Computed values

At the r²SCAN level, YTlSe2 in R-3m (on the lattice of ScTlSe2) shows a c33 of 111.5 GPa, a c44 of 41.39 GPa, a Voigt-Reuss-Hill Poisson ratio ν_VRH of 0.285, an aggregate compressional wave velocity VP of 3.906 km s⁻¹, a transverse elastic wave velocity in the polycrystal of 2.141 km s⁻¹ and a θD from elastic constants of 239.2 K.
At the HSE level, O7 Sn2 Ta2 in C2/m shows a calculated bandgap energy of 2.6 eV.
According to rev-vdW-DF2, TlGaSSe in P3m1 (+2.25% uniaxial strain along [1-100]) (remark: doubtful: the gap is so narrow that the bands may be crossed or inverted) has a calculated bandgap energy of 0.1 eV.
According to DSH, C8H7BrO2 in P-1 (2 GPa) has a calculated bandgap energy of 4.5 eV.
At the GGA-PBEsol level, Co2 Ga2 Ir1 Mn2 Pd1 in P-4m2 (4 GPa) shows a density of states N(E) averaged over approximately EF ± 0.2 eV of 0.397 states/eV per atom, a spin polarisation of the electronic states near the Fermi level of 55.39 % and a highest spin magnetic moment among all atomic sites of 3.099 μB.
At the r²SCAN level, H1 Ho1 S1 in P-6m2 shows a density of states N(E) averaged over approximately EF ± 0.2 eV of 1.733 states/eV per atom, a Fermi velocity averaged over the Fermi surface of 0.410 10⁵ m/s, a spin polarisation of the electronic states near the Fermi level of -97.67 % and a highest spin magnetic moment among all atomic sites of 3.849 μB.
According to GGA-PBEsol, Sc2Cu2Al in Immm has an atomic volume of 17 A^3/atom.
At the HSE level, tetragonal SiS2 in I-42d (+2.4% shear strain between [110] and [001]) shows a calculated direct band gap of 4.399 eV, a strain energy of 1.318 meV/atom and a σ_shear of 0.778 GPa.
At the PET-OMat-S (machine-learned potential) level, Ag2 Ni1 W3 in P4/mmm shows a lowest zone-center optical phonon frequency (negative if imaginary) of 57.13 cm^-1.
At the HSE06+D3(BJ) level, S1 Se1 W1 in P3m1 shows a calculated direct band gap of 1.586 eV. As measured, S1 Se1 W1 (alloy, P63/mmc) has an optical gap of 1.77 eV (1 layer, micro-photoluminescence peak).
At the r²SCAN level, RbAuC2 in P42/mmc shows an atomic volume of 27 A^3/atom.
At the PBEsol+D3(BJ) level, In2Al3AsSb4 in R3m shows a formation energy per atom of 0.0 eV per atom.
At the GGA-PBEsol level, Ba6 Mo1 O12 W1 in R-3 (+2% equibiaxial strain in (10-10), other strain components zero) (remark: doubtful: two programs disagree under PBEsol) shows a strain energy of 7.611 meV/atom.
At the Stillinger-Weber (force field) level, Cd4 S2 Se1 Te1 in P-4m2 shows an atomic volume of 28 A^3/atom.
According to r²SCAN, fluorite-type neptunium dihydride (+2.4% equibiaxial strain in (001)) (remark: not the ground state) has a density of states N(E) averaged over approximately EF ± 0.2 eV of 0.888 states/eV per atom, a Fermi velocity averaged over the Fermi surface of 1.755 10⁵ m/s, a spin polarisation of the electronic states near the Fermi level of 64.37 % and a highest spin magnetic moment among all atomic sites of 3.591 μB.
At the GGA-PBEsol level, Ag4 Mg5 Tl1 in P4/mmm shows an atomic volume of 19 A^3/atom.
According to HSE, Al1 Au1 O2 in Pna21 has an electron effective mass of 0.93 m0.
At the rVV10 level, C4H24Cl2N8NiO8Te4 in P-1 shows a lowest zone-center optical phonon frequency (negative if imaginary) of -214.6 cm^-1.
At the r²SCAN level, Al2 Ru1 in P4/mmm shows an atomic volume of 17 A^3/atom.
At the SevenNet-0 (machine-learned potential) level, Al1 As3 In5 N3 in P3m1 shows a formation energy per atom of 0.1 eV per atom.
According to PET-OMat-S (machine-learned potential), As4 Ge1 Hg2 Si1 in Fmm2 has a GH of 20.42 GPa, a Hill-averaged Young's modulus of 54.44 GPa, a Voigt-Reuss-Hill Poisson ratio ν_VRH of 0.333, an aggregate compressional wave velocity VP of 3.577 km s⁻¹, a transverse elastic wave velocity in the polycrystal of 1.790 km s⁻¹ and a θD from elastic constants of 201.5 K.
According to r2SCAN0, tetragonal hafnium oxide ([001], [110] shear strain component = +3%) has a calculated direct band gap of 7.598 eV. As measured, unstrained HfO2 (monoclinic, P21/c) has a smallest direct gap of 5.61 eV (powder, 300 K, diffuse reflectance).
At the PET-MAD-S 1.6+D3(BJ) (machine-learned potential) level, oxammite (C2H10N2O5) (4 GPa) shows an atomic volume of 7 A^3/atom. Experimentally, C2H10N2O5 (P21212) at ambient pressure has a volume of 8.12 Å³/atom (diffraction).
At the GGA-PBEsol level, Ba2 Mn1 O6 Pb1 in P-3m1 (UUD spin structure) shows a net spin moment of 0.1 μB per atom.
According to vdW-DF, BaIrF6 in R-3m has a net spin moment of 0.1 μB per atom.
According to GGA-PBEsol, B2PAs in R3m (+1.2% biaxial strain in the (10-10) plane) has a lowest zone-center optical phonon frequency (negative if imaginary) of 177.8 cm^-1, an average ε∞ of 9.675 and an isotropically averaged refractive index n(λ → ∞) of 3.110.
At the r²SCAN level, Cu1 Mo3 in Pm-3n shows an atomic volume of 15 A^3/atom.
At the GGA-PBEsol level, Co1 Fe3 Ni2 Pt2 in Pmmm (under uniaxial strain of +1.5% in the [100] direction) shows a density of states N(E) averaged over approximately EF ± 0.2 eV of 0.768 states/eV per atom, a spin polarisation of the electronic states near the Fermi level of -40.11 %, a highest spin magnetic moment among all atomic sites of 2.795 μB, a strain energy of 1.543 meV/atom and a uniaxial stress (tension positive) of 2.868 GPa.
At the GGA-PBEsol level, B2 Ba2 Mn1 O6 in C2/m (spins antiparallel between neighbouring (001) planes) shows a net spin moment of 0.0 μB per atom.
According to rSCAN, Ni1 V1 in P4/mmm (under uniaxial strain of -0.5% in the [001] direction) has a density of states N(E) averaged over approximately EF ± 0.2 eV of 0.909 states/eV per atom and a Fermi velocity averaged over the Fermi surface of 3.743 10⁵ m/s.
At the EAM (force field) level, Co7 Cu1 Ni2 in P3m1 (8 GPa) shows an atomic volume of 11 A^3/atom.
According to GGA-PBEsol, Pb7 S6 Se2 Sn1 in P2/m (-1.5% equibiaxial strain in (100)) has a strain energy of 3.705 meV/atom and a half-trace of the in-plane stress tensor (compression negative) of -1.556 GPa.